First-principles data

| formula | space group | system | expt. | method | result |
|---|---|---|---|---|---|
| Mn6Fe4Ge5Si | Amm2 | double counting: fixed, kelvin: 600 | - | r2SCAN+DMFT at 600 K with a fixed double counting, paramagnetic | DMFT bandgap Eg in the PM phase 0.0 eV; largest screened local moment along one axis from paramagnetic DMFT 2.87 Bohr magnetons; maximum DMFT instantaneous local moment √⟨m_z²⟩ 3.20 Bohr magnetons |
| FeAl | P4/mmm | double counting: fixed, kelvin: 600 | FeAl (Pm-3m): band gap = 0 eV (metallic, no gap) | r2SCAN+DMFT at 600 K with a fixed double counting, paramagnetic | DMFT bandgap Eg in the PM phase 0.0 eV |